Computed values

Within r2SCAN meta-GGA, BiTaOF6 (P21/m) is found to have a volume of 14.2 Å3/atom.
Within r2SCAN+rVV10, AuGeSb2Se5 (P2/m) is found to have a formation energy per atom of -0.18 eV/atom.
LuPd4Al4 (P4/mmm) was studied in DFT (PBE), where its D_calc equals 7.76 g/cm³, its energy relative to the most stable decomposition products equals 86 meV per atom, its atomisation energy per atom equals 4.45 eV/atom and its density of states at the Fermi energy equals 0.50 per eV per atom.
Within r2SCAN meta-GGA, K3AlBiAs (Pmc21) is found to have a D_calc of 3.79 g/cm³ and an atomisation energy per atom of 2.36 eV/atom.
YPd2B2C (I4/mmm) was studied in r2SCAN meta-GGA, where its intraband plasma energy at the r2SCAN level equals 5.04 eV, its electrical resistivity of a square nanowire 8 nm wide at 300 K (r2SCAN) equals 69.4 μΩ cm, its r2SCAN electron-phonon resistivity at 77 K in the Ziman approximation equals 8.92 μΩ cm, its temperature coefficient of the phonon-limited resistivity at 300 K equals 0.39 % per K, its r2SCAN Drude scattering time τ at 300 K equals 3.1 fs and its resistivity anisotropy ρ_max/ρ_min (r2SCAN) equals 1.11.
Within r2SCAN+rVV10, lanthanum sesquisulfide (Pnma) is found to have a four-phonon (4ph) share of scattering among the phonons responsible for heat transport at 300 K from the Peierls–Boltzmann equation in r2SCAN of 4 % and a lattice thermal conductivity along the most conductive direction at 300 K (BTE, r2SCAN) of 3.82 W m⁻¹ K⁻¹.
ordered Na0.5Li0.5NO3 (R-3) (element: Li) was studied in a learned potential, harmonic, on a structure that the potential relaxed and DFT didn't, where its wavenumber of the lowest-lying q = 0 optical phonon computed with an ML potential (negative for an unstable mode) equals 68 1/cm, its highest Γ-point phonon frequency without LO-TO splitting (machine-learning potential) equals 1504 1/cm, its minimum phonon frequency over cell-doubling q-points with a machine-learned interatomic potential (negative values denote imaginary frequencies) equals 59 1/cm, its wavenumber of the largest imaginary mode from a machine-learned force field (written as negative, 0 if absent) equals 0 1/cm, its MLIP maximum phonon frequency equals 1535 1/cm and its mean phonon frequency ⟨ω⟩ (MLIP) equals 535 1/cm.
antimony sulfochloride (C2/m) was studied in r2SCAN+D4, where its magnetization M equals 0.00 μB per atom.
Within r2SCAN+rVV10, Ga2I3 (R-3) is found to have a lowest optical phonon frequency at Γ of 32 1/cm, an ω_max(Γ) with LO–TO splitting of 287 1/cm and a lowest principal value of static εr of 6.13.
YAu2 (I4/mmm) was studied in r2SCAN meta-GGA, where its formation energy per atom equals -0.92 eV/atom. When it is measured, the formation enthalpy is -253.8 kJ/mol (high-temperature direct synthesis calorimetry).
Within r2SCAN meta-GGA, ZnAl (P63/mmc) is found to have a volume of 15.2 Å3/atom.
Zn3SbBr3 (R3m) was studied in r2SCAN+rVV10, where its formation energy per atom equals -0.54 eV/atom.
RbInH3 (Pm-3m) was studied in r2SCAN meta-GGA, where its magnetization M equals 0.00 μB per atom.
ordered LaOBr0.5Cl0.5 (P4mm) (temperature: 300) was studied in Boltzmann equation in PET-MAD, on a structure that the potential relaxed and DFT didn't, where its relative weight of the Wigner coherence term in κ_lat at 300 K (BTE with an ML interatomic potential) equals 2 %, its four-phonon scattering fraction for heat-carrying phonons at 300 K (BTE, MLIP) equals 7 % and its mean free path above which phonons carry half of the heat at 300 K (Boltzmann transport, machine-learned potential) equals 18.3 nm.
Within r2SCAN meta-GGA, IrGeAs (Pmn21) is found to have a magnetization M of 0.00 μB per atom.
Within r2SCAN meta-GGA, strontium thiogallate (Cccm) is found to have a D_calc of 3.53 g/cm³, an energy relative to the most stable decomposition products of 14 meV per atom and an atomisation energy per atom of 4.12 eV/atom.